compound & symmetry & system & experiment & method & mean atomic volume [A^3/atom] \\
\hline
ZrSi2O6 & No. 21 & - & - & PBE & 17.4 \\
Mg2InAl3O8 & Cm & -2.4% biaxial strain in the (100) plane & - & PBEsol & 10.2 \\
arsenic triiodide (AsI3) & No. 162 & - & AsI3 (R-3): volume 40.19 Å³/atom (diffraction) & PBE+D3(BJ) & 36.6 \\
Cd2Ga3Al3 & No. 115 & - & - & PBEsol & 18.4 \\